| Formula | Symmetry | Case | Method | Remark | Maximum zone-center phonon frequency (no LO-TO splitting) [cm⁻¹] | expt. |
|---|---|---|---|---|---|---|
| ordered Hf0.5Zr0.5O2 | - | two-dimensional crystal, +2% uniaxial strain in its plane, at right angles to a shortest lattice vector | PET-MAD-S 1.6 (machine-learned potential) | without LO-TO splitting | 644 | - |
| BiSbSe2Te | - | two-dimensional crystal | DFT (PBE) | without LO-TO splitting | 180 | - |
| ordered Cd0.5Hg0.5Te | P3m1, no. 156 | -0.5% uniaxial strain along [11-20] | Stillinger-Weber (force field) | without LO-TO splitting | 198 | - |
| PbHfO3 | Pm-3m, no. 221 | on the lattice of PbTiO3 | SevenNet-0 (machine-learned potential) | without LO-TO splitting | 731 | - |
| ordered Ge0.875Si0.125 | P3m1, no. 156 | -2.25% uniaxial strain along [11-20] | GFN1-xTB (tight binding) | without LO-TO splitting | 326 | - |
| Cu2NF | P-4m2, no. 115 | - | DFT (PBEsol) | without LO-TO splitting | 675 | - |
| LiCaAgAl | F-43m, no. 216 | at 5 GPa | DFT (PBE) | without LO-TO splitting | 335 | - |
| wurtzite CdSe | - | - | WC | without LO-TO splitting | 198 | - |
| Mn3Co2NiPb6 | Cmmm, no. 65 | - | MACE-MPA-0 (machine-learned potential) | without LO-TO splitting | 169 | - |
| PdRu3Si4 | Amm2, no. 38 | - | MACE-MPA-0 (machine-learned potential) | without LO-TO splitting | 358 | - |
| ordered CdS0.5Se0.5 | P3m1, no. 156 | +1.5% biaxial strain in the (0001) plane | PBE+D4 | without LO-TO splitting | 256 | - |
| SnGeS2Se2 | Pm, no. 6 | - | r²SCAN+D3(BJ) | without LO-TO splitting | 342 | - |
| Ag5PS4Cl2 | Amm2, no. 38 | +1.6% biaxial strain in the (010) plane | DFT (PBE) | without LO-TO splitting | 479 | - |
| ordered Sn0.5Si0.5C | P-4m2, no. 115 | - | DFT (PBE) | without LO-TO splitting | 690 | - |
| HfVN2 | P-6m2, no. 187 | - | PET-OMat-S (machine-learned potential) | without LO-TO splitting | 664 | - |
| wurtzite Si0.5Ge0.5 | P6_3mc, no. 186 | -4.5% uniaxial strain along [11-20] | DFT (PBE) | without LO-TO splitting | 408 | Si0.5Ge0.5 (diamond-type random alloy, Fd-3m): highest zone-centre phonon 490 cm⁻¹ (film, 300 K, Raman scattering) |